First-principles data

trigonal TiTaN (P3m1, trigonal); PBE; energy of formation -1.29 eV/atom
α-quartz SiO2, +3.6% axial strain in the [0001] direction; PBEsol+D3; calculated smallest direct gap 5.952 eV; vs experimental value: unstrained SiO2 (P42/mnm): optical gap 8.75 eV (single crystal, 290 K, optical absorption threshold)
trigonal TiMoN (P3m1, trigonal); r2SCAN; resistivity times mean free path, ρλ (mean over directions) 10.93 10⁻¹⁶ Ω m²; resistivity times mean free path, ρλ (in the basal plane) 11.39 10⁻¹⁶ Ω m²; resistivity times mean free path, ρλ (along c) 10.10 10⁻¹⁶ Ω m²; Poisson's ratio (Hill average) 0.276; longitudinal speed of sound in a polycrystal 7.649 km/s; transverse speed of sound in a polycrystal 4.257 km/s
trigonal WSiC2 (P3m1, trigonal); PBEsol; volume 11.5 Å³/atom
CaPbF6 (Fm-3m); GW (G0W0 from PBE); calculated smallest direct gap 7.009 eV
tetragonal TaIrCo2 (P4/mmm, tetragonal); PBEsol; elastic constant C13 203.1 GPa; elastic constant C33 443.6 GPa; elastic constant C44 205.6 GPa; Poisson's ratio (Hill average) 0.267; longitudinal speed of sound in a polycrystal 5.678 km/s; transverse speed of sound in a polycrystal 3.201 km/s
tetragonal GaAl2Sb2As (I-4m2, tetragonal); PBEsol+D3(BJ) (remark: doubtful: it includes the strain energy of another functional's geometry); energy of formation -0.13 eV/atom
Heusler ScNi2Sn (Fm-3m, cubic); PET-OMAD-S (machine-learned potential); shear modulus (Hill average) 54.55 GPa; Young's modulus (Hill average) 144.0 GPa; elastic constant C11 176.9 GPa; elastic constant C12 111.8 GPa; elastic constant C44 77.10 GPa; Poisson's ratio (Hill average) 0.320
TiSiO4 (Cmmm); r2SCAN; mean electron mass 0.92 m_e
cubic K3Sb (Fm-3m); WC; volume 36.6 Å³/atom; vs experimental value: volume 38.29 Å³/atom (diffraction)
rhombohedral AlBNAs (R3m, rhombohedral); PET-OMAD-S (machine-learned potential); shear modulus (Hill average) 88.11 GPa; Young's modulus (Hill average) 220.3 GPa; elastic constant C11 299.0 GPa; elastic constant C12 81.00 GPa; elastic constant C13 62.92 GPa; elastic constant C33 310.5 GPa
w-AlN, -0.75% axial strain in the [11-20] direction; TPSS; energy relative to the unstrained cell 0.622 meV/atom; uniaxial stress, positive in tension -2.456 GPa